{"compound": "GeSi3", "space_group": "R3m", "system": "+0.8% biaxial strain in the (0001) plane", "method": "PBE0", "calculated energy gap [eV]": 1.7}
{"compound": "Ti3VC2N2", "space_group": "R-3m", "method": "r2SCAN", "average volume per atom [Å^3/atom]": 10}
{"compound": "monoclinic Cd3Sc3As3SeS2", "space_group": "Cm", "method": "SevenNet-l3i5 (machine-learned potential)", "formation energy per atom [eV per atom]": -0.8}
{"compound": "tetragonal Fr2AgBiBr5Cl", "space_group": "I4mm", "method": "r²SCAN+D3(BJ)-ATM", "average volume per atom [Å^3/atom]": 35}
{"compound": "rhombohedral AgZn2Ga", "space_group": "R3m", "system": "+3.38% shear strain between [1-100] and [11-20]", "method": "r2SCAN", "mean distance to the closest neighbouring atom [angstrom]": 2.708, "shortest center-to-vertex distance in the Ag coordination polyhedron [angstrom]": 2.722, "d_max from Ag to its first coordination shell [angstrom]": 2.962}
{"compound": "tetragonal CuMgZnAlS4", "space_group": "I-4", "method": "PBEsol", "average volume per atom [Å^3/atom]": 19}
{"compound": "rhombohedral Ga2Al2BN5", "space_group": "R3m", "method": "r2SCAN", "mass density [g/cm³]": 4.580, "mean distance to the closest neighbouring atom [angstrom]": 1.803, "lattice parameter a [angstrom]": 3.042, "c [angstrom]": 37.23, "average distance from the N site to the atoms in its nearest-neighbour shell [angstrom]": 1.862}
{"compound": "BaCd4La", "space_group": "F-43m", "method": "HSE06", "remark": "without LO-TO splitting", "maximum zone-center phonon frequency (no LO-TO splitting) [cm-1]": 136}
{"compound": "tetragonal LaPdZnGe2", "space_group": "I-4m2", "system": "-2% biaxial strain in the (110) plane", "method": "PET-MAD-S 1.6 (machine-learned potential)", "lowest zone-center optical phonon frequency (negative if imaginary) [cm-1]": 20.40}
{"compound": "rhombohedral SnCu", "space_group": "R-3m", "method": "PET-OMat-S (machine-learned potential)", "formation energy per atom [eV per atom]": 0.1}
{"compound": "trigonal ordered Na0.5Li0.5BeAs", "space_group": "P-3m1", "method": "TASK", "calculated E_g (direct) [eV]": 3.151}
{"compound": "tetragonal WVPd4", "space_group": "P4/mmm", "method": "r2SCAN", "D(E) averaged from about 0.2 eV below to about 0.2 eV above E_F [states/eV per atom]": 0.863, "intraband plasma frequency ω_p (isotropic average) [eV]": 5.958, "ω_p (basal plane) [eV]": 6.645, "Drude ħω_p (c-axis component) [eV]": 4.264, "ρ_0λ averaged over transport directions [10⁻¹⁶ Ω m²]": 7.446, "(ρλ)_ab [10⁻¹⁶ Ω m²]": 6.086}
{"compound": "tetragonal ordered Mg0.5Zn0.5O", "space_group": "I41/amd", "system": "-0.75% biaxial strain in the (001) plane", "method": "SCAN", "calculated E_g (direct) [eV]": 3.808, "measured": "Mg0.5Zn0.5O (alloy, P63mc): band gap = 4.5 eV (film)"}
{"compound": "LaSn2Sb", "space_group": "P4/mmm", "method": "HSE12s", "lowest zone-center optical phonon frequency (negative if imaginary) [cm-1]": 46.48}
{"compound": "tetragonal MgPt2Al", "space_group": "P4/mmm", "method": "MACE-MPA-0 (machine-learned potential)", "compression modulus [GPa]": 139}
{"compound": "tetragonal ordered CdSn0.5Si0.5P2", "space_group": "I-4", "system": "+2.4% biaxial strain in the (110) plane, other dimensions held", "method": "mBEEF", "E_strained − E_unstrained [meV atom⁻¹]": 12.72, "average in-plane stress (tensile positive) [GPa]": 3.620}